First-principles data

Within DFT (PBE), corundum-type O3Ti2 (+1% uniaxial strain along [11-20], other dimensions held) is found to have an average nearest-neighbor distance ⟨dNN⟩ of 2.029 Å, a shortest O nearest-neighbour distance of 2.028 Å and a longest O–neighbour distance in the first coordination sphere of 2.086 Å.

In the lab, Mo3Si (Pm-3n) shows a volume of 14.61 Å³/atom (diffraction). A15 Mo3Si (space group Pm-3n, No. 223) was studied in DFT (LDA), where its cell volume per atom equals 14 Å³ per atom.

trigonal ordered InP0.25Sb0.75 (space group P3m1, No. 156) (+1.6% biaxial strain in the (0001) plane) was studied in vdW-DF2, where its cell volume per atom equals 39 Å³ per atom.

Within PET-MAD-S 1.6+D3(BJ) (machine-learned potential), monoclinic InN4Sr2Ta (space group C2/m, No. 12) is found to have a bulk modulus B0 of 161 GPa.

monoclinic GeMoSi5W2 (space group Cm, No. 8) (+1% biaxial strain in the (100) plane) was studied in DFT (r2SCAN), where its density of states within about 0.2 eV of the Fermi energy equals 0.079 states/eV per atom, its elastic strain energy equals 4.527 meV per atom and its mean in-plane stress (negative in compression) equals 5.304 GPa.

Within DFT (r2SCAN), monoclinic ordered MgGe0.5Sn0.5O3 (space group Cc, No. 9) (+0.5% biaxial strain in the (100) plane) is found to have a cell volume per atom of 13 Å³ per atom.

beta-O7V2Zn2 (space group C2/m, No. 12) (at 12 GPa) was studied in DFT (PBE), where its lattice parameter a equals 6.342 Å, its b-axis length equals 8.250 Å, its lattice constant c equals 4.920 Å, its density equals 4.550 g cm⁻³, its average nearest-neighbor distance ⟨dNN⟩ equals 1.760 Å and its shortest O nearest-neighbour distance equals 1.701 Å.

Hf5ZrN6 (space group P-6m2) (-3% biaxial strain in the (0001) plane) was studied in LAK, where its density of states within about 0.4 eV of the Fermi energy equals 0.258 states/eV per atom.

Within DFT (r2SCAN), rhombohedral Cs2F12Zn3Zr (space group R-3m, No. 166) (+2.4% biaxial strain in the (0001) plane) is found to have a lattice parameter a of 7.574 Å, a density of 4.128 g cm⁻³, an average nearest-neighbor distance ⟨dNN⟩ of 2.138 Å and a shortest Zn nearest-neighbour distance of 2.007 Å.

When unstrained P2SiZn (I-42d) is measured, the electron mass is 0.4 m_e (single crystal). chalcopyrite-type P2SiZn (on the lattice of ZnGeP2) was studied in DFT (PBEsol) (remark: doubtful), where its effective mass of electrons equals 0.32 m_e.

Within LAK, Hf3MoTi2N6 (space group C2/m) is found to have a density of states within about 0.4 eV of the Fermi energy of 0.402 states/eV per atom.

Within GW (G0W0@PBE), HfSSe (space group C2/m) (+3.6% shear strain between [010] and [100]) is found to have a computed electronic band gap of 1.0 eV.